Computed values

We ran LDA on a 2D slab of rhombohedral Sn₃SeS₅ (space group R3, no. 146) (1-layer-thick film) (remark: doubtful: it includes the strain energy of another functional's geometry) and found that its E_f is -0.46 eV atom⁻¹. When trigonal In₃NPSb (space group P3m1, no. 156) is calculated with PBEsol, the E_f is 0.14 eV atom⁻¹. We ran PBE on rhombohedral lithium metaniobate (space group R3c, no. 161) (remark: doubtful: it includes the strain energy of another functional's geometry) and found that its E_f is -2.60 eV atom⁻¹. When it is measured, the formation enthalpy is -1342 kJ/mol, or -2.782 eV/atom (rhombohedral, powder, 298 K, oxide melt solution calorimetry with thermochemical cycle). When monoclinic Ca₂As₅P (space group Cm, no. 8) is calculated with PBEsol, the E_f is -0.58 eV atom⁻¹. We ran PBEsol on rhombohedral Sn₂SSe (space group R3̄m, no. 166) and found that its E_f is -0.45 eV atom⁻¹. When AgCuIn4 (space group Cmme) is calculated with PBEsol, the E_f is -0.03 eV atom⁻¹. We ran r2SCAN on tetragonal Al₂AsPO₈ (space group I4̄, no. 82) (remark: doubtful: it includes the strain energy of another functional's geometry) and found that its E_f is -2.56 eV atom⁻¹. When WGeSi (space group Cm) is calculated with LDA (remark: doubtful: it includes the strain energy of another functional's geometry), the E_f is -0.21 eV atom⁻¹. We ran LDA on rhombohedral FeMnO₃ (space group R3c, no. 161) (remark: not the ground state; doubtful: it includes the strain energy of another functional's geometry) and found that its E_f is -1.67 eV atom⁻¹. When BaPbSSe (space group R3m) is calculated with SevenNet-0 (machine-learned potential), the E_f is -1.33 eV atom⁻¹. We ran r2SCAN+D3(BJ) on tetragonal PbCsBr₂Cl (space group P4/mmm, no. 123) and found that its E_f is -1.69 eV atom⁻¹. When GaAl4BAs6 (space group Cm) is calculated with PBE, the E_f is -0.28 eV atom⁻¹. When awaruite (FeNi₃) is calculated with vdW-DF-cx (remark: doubtful: it includes the strain energy of another functional's geometry), the E_f is -0.07 eV atom⁻¹. When PdNb2S6 (space group C2/m) is calculated with PBE+D3(BJ), the E_f is -0.93 eV atom⁻¹. We ran PBEsol on monoclinic TiSiCO₆ (space group P2, no. 3) and found that its E_f is -2.27 eV atom⁻¹. We ran PBEsol on PtCu3 (space group C2/m) and found that its E_f is -0.10 eV atom⁻¹. Experimentally, PtCu3 (Pm-3m) has a formation enthalpy of -43.2 kJ/mol. We ran MACE-MPA-0 (machine-learned potential) on orthorhombic B₆P₄SbAs (space group C222, no. 21) and found that its E_f is -0.14 eV atom⁻¹. We ran optB88-vdW on rhombohedral SnGeSb₄Te₈ (space group R3̄m, no. 166) and found that its E_f is -0.15 eV atom⁻¹. We ran rSCAN on monoclinic Ge₂Sc₂SeTe₄ (space group Cm, no. 8) (remark: doubtful: it includes the strain energy of another functional's geometry) and found that its E_f is -0.83 eV atom⁻¹. We ran PET-MAD-S 1.6 (machine-learned potential) on PbSnSSe (space group R3m) and found that its E_f is -0.55 eV atom⁻¹. When HfNi3 (space group R-3m) is calculated with PBEsol, the E_f is -0.54 eV atom⁻¹. Experiment gives HfNi3 (P63/mmc) a formation enthalpy of -200 kJ/mol. We ran SCAN on rhombohedral GaAlIn₂S₆ (space group R3, no. 146) (remark: doubtful: it includes the strain energy of another functional's geometry) and found that its E_f is -0.79 eV atom⁻¹. We ran PBEsol on a 2D slab of Ga₃In₃Se₂STe₃ and found that its E_f is -0.32 eV atom⁻¹. When YAg4In (space group F-43m) is calculated with LDA, the E_f is -0.30 eV atom⁻¹. When cubic TaAlPbBaO₆ (space group F4̄3m, no. 216) is calculated with PBEsol, the E_f is -2.72 eV atom⁻¹. We ran PET-OMat-S (machine-learned potential) on full-Heusler Ga₂IrLi and found that its E_f is -0.50 eV atom⁻¹. We ran PBE on rhombohedral GeBi₂Te₄ (space group R3̄m, no. 166) (remark: doubtful: it includes the strain energy of another functional's geometry) and found that its E_f is -0.19 eV atom⁻¹. As measured, it has a formation enthalpy of -149.8 kJ/mol (298 K, EMF). We ran PBEsol+D3(BJ) on monoclinic HgMgI₄ (space group P2₁/m, no. 11) (remark: doubtful: it includes the strain energy of another functional's geometry) and found that its E_f is -1.00 eV atom⁻¹. We ran PBE+D3(BJ) on 1T-TiSe2 (space group P-3m1) and found that its E_f is -1.12 eV atom⁻¹. When a 2D slab of Td-tantalum iridium tetratelluride (1-layer-thick film) is calculated with PET-OMAD-S+D3(BJ) (machine-learned potential), the E_f is -0.08 eV atom⁻¹. We ran RPBE on tetragonal HfTiCN (space group P4/mmm, no. 123) (remark: doubtful: it includes the strain energy of another functional's geometry) and found that its E_f is -1.19 eV atom⁻¹. When trigonal CrTiSb₂ (space group P3̄m1, no. 164) is calculated with PET-OMat-S (machine-learned potential), the E_f is -0.16 eV atom⁻¹.